Computed values

Task: estimate the GGA-PBE result for NbLi₂F₆ (P-31m).
Answer: volume 11.4 Å³/atom
As measured, NbLi2F6 (P-31m) has a volume of 10.95 Å³/atom (diffraction).

Q: What does r²SCAN give for Co₂LiAsP (P4/mmm)?
A: The volume is 13.4 Å³/atom.

Task: estimate the r2SCANh result for PtLaAs (P6₃/mmc).
Answer: volume 22.4 Å³/atom

Q: What does HSEsol give for BeB₂S₄ (I-4)?
A: The volume is 13.7 Å³/atom.

Q: What does HSE give for Zn₂CuCa₂As₃ (P6₃/mmc)?
A: The volume is 20.8 Å³/atom.

Task: estimate the r²SCAN result for RhAsS (F-43m).
Answer: volume 17.1 Å³/atom

Q: What does r²SCAN give for ScVAs2Te2 (Imm2)?
A: The volume is 21.8 Å³/atom.

Q: What does GGA-PBE give for LuScAu2 (Fm-3m)?
A: The volume is 21.0 Å³/atom.

Task: estimate the r²SCAN result for CrKPO₄ (Pmn2₁).
Answer: volume 15.1 Å³/atom

Task: estimate the r²SCAN result for barium disilicide (I4₁/amd) (spin-restricted).
Answer: volume 25.8 Å³/atom
Experimentally, BaSi2 (P-3m1) has a volume of 25.20 Å³/atom (diffraction).

Task: estimate the r²SCAN result for PdSb2O6 (P-31m).
Answer: volume 12.3 Å³/atom

Q: What does r2SCAN+rVV10 give for InCu₂NaI₆ (C2/m)?
A: The volume is 32.6 Å³/atom.